Simulation summary

Q: What does PET-MAD-S 1.6 (machine-learned potential) give for monoclinic Sc$_3$Li$_2$NaN$_3$Cl$_3$ [No. 8]?
A: The volume is 14.8 Å^3/atom.

Task: estimate the PET-MAD-S 1.6 (machine-learned potential) result for trigonal tellurium (0001) (slab thickness = 9.9 Å).
Answer: surface energy σ 0.43 J/m²

Task: estimate the DFT (r2SCAN) result for W2Ta2S3TeSe4 [P3m1] (remark: doubtful: it includes the strain energy of another functional's geometry).
Answer: energy of mixing ΔE$_{mix}$ (reference states: W$_2$Ta$_2$S$_3$Se$_5$ and W$_2$Ta$_2$S$_3$Te$_5$, both in space group P3m1) 10.75 meV atom⁻¹

Task: estimate the DFT-PBEsol result for a cadmium substitutional on tin (Cd$_{Sn}$) (5-fold site) in tetragonal Sn$_5$Na [No. 113] (5% Cd-doped) (remark: doubtful).
Answer: electronic DOS in a window of about ±0.4 eV centered on the Fermi energy 0.276 states/eV per atom

Q: What does DFT-PBE give for L12 PdFe$_3$ (111) (slab thickness = 8.6 Å)?
A: The electronic DOS in a window of about ±0.2 eV centered on the Fermi energy is 1.222 states/eV per atom, the spin polarization near E$_F$ is -78.03 % and the largest local magnetic moment (spin contribution) is 2.830 μB.

Task: estimate the DFT-PBEsol result for O substituting for N in BaSrNBr [R3m] (1 in 7).
Answer: lattice parameter along the a axis 3.960 Å, c-axis length 22.61 Å, average distance from the dopant site to its 6 nearest neighbors 2.702 Å and change in cell volume per atom -1.419 %

Q: What does DFT-PBEsol give for cubic ordered Mg$_{0.75}$Cd$_{0.25}$ (111) [No. 221] (slab thickness = 10.2 Å)?
A: The mean nearest-neighbour (NN) spacing is 3.106 Å, the film thickness measured between the outermost atomic centers is 7.873 Å and the minimum distance between any two atoms is 3.100 Å.

Q: What does DFT-PBEsol give for monoclinic ordered Ag$_2$Se$_{0.5}$Te$_{0.5}$ (010) [No. 7] (slab thickness = 8.7 Å)?
A: The E$_{vac}$ − E$_{CBM}$ is 4.32 eV.

Q: What does PET-OMAD-S (machine-learned potential) give for tetragonal Pb$_3$S$_2$Se [No. 139]?
A: The G$_{Hill}$ is 23.86 GPa, the VRH Young's modulus is 61.99 GPa, the stiffness matrix element C11 is 83.23 GPa, the stiffness matrix element C12 is 59.95 GPa, the stiffness matrix element C13 is 11.03 GPa and the stiffness matrix element C33 is 131.7 GPa.

Q: What does SCAN give for a neutral vacant indium site (Va$_{In}$) in orthorhombic ordered Sc$_{0.75}$In$_{0.25}$N [No. 69] (32-atom cell, μ$_i$ = μ$_i$(pure element)) (remark: doubtful: it includes the strain energy of another functional's geometry)?
A: The formation enthalpy is 5.27 eV.

Task: estimate the revTPSS result for neutral copper in an interstitial position (Cu$_{i}$) in tetragonal NbSi$_2$C$_3$ [No. 119] (30-atom supercell).
Answer: electronic DOS in a window of about ±0.4 eV centered on the Fermi energy 0.342 states/eV per atom

Task: estimate the DFT (LDA) result for orthorhombic AlInSc$_2$YN$_5$ [No. 44] (remark: doubtful: it includes the strain energy of another functional's geometry).
Answer: energy of mixing ΔE$_{mix}$ (reference states: Sc$_3$InAlN$_5$ and Y$_3$InAlN$_5$, both in space group Imm2) 5.507 meV atom⁻¹

Task: estimate the DFT (r2SCAN) result for hexagonal AlSrGe [No. 187].
Answer: lattice parameter along the a axis 4.297 Å and c-axis length 4.779 Å
As measured, AlSrGe (P-6m2) has a = 4.294, c = 4.72 Å (single crystal, 160 K, single-crystal X-ray diffraction).

Task: estimate the DFT-PBE result for trigonal ordered Cd$_{0.5}$Zn$_{0.5}$O (11$\bar{2}$0) [No. 156] (slab thickness = 5.2 Å).
Answer: surface energy σ 0.69 J/m²

Task: estimate the DFT (r2SCAN) result for the (10-10) surface of VMoN2 [P-3m1] (4.8 Å film).
Answer: mean nearest-neighbour (NN) spacing 2.021 Å, film thickness measured between the outermost atomic centers 3.692 Å and minimum distance between any two atoms 1.969 Å

Task: estimate the DFT (r2SCAN) result for L12 Ni$_3$Cu (111) (slab thickness = 8.1 Å).
Answer: electronic DOS in a window of about ±0.2 eV centered on the Fermi energy 1.016 states/eV per atom, spin polarization near E$_F$ -75.04 % and largest local magnetic moment (spin contribution) 0.704 μB